With optPBE-vdW, we obtain for Au2Ga2GeO6 in C2/m (external pressure of 9 GPa) a V/N of 12.4 Å³ per atom.

Calculations on Si2Te3 in R-3m with rVV10 yield a V/N of 27.2 Å³ per atom.

As measured, unstrained Ba2SnO4 (I4/mmm) has a volume of 16.17 Å³/atom (diffraction). Calculations on Ruddlesden-Popper Ba2SnO4 in I4/mmm (+2% uniaxial strain along [110]) with r2SCAN yield a V/N of 16.6 Å³ per atom.

With HSE06, we obtain for Li2SnF6 in P-31m a V/N of 10.9 Å³ per atom.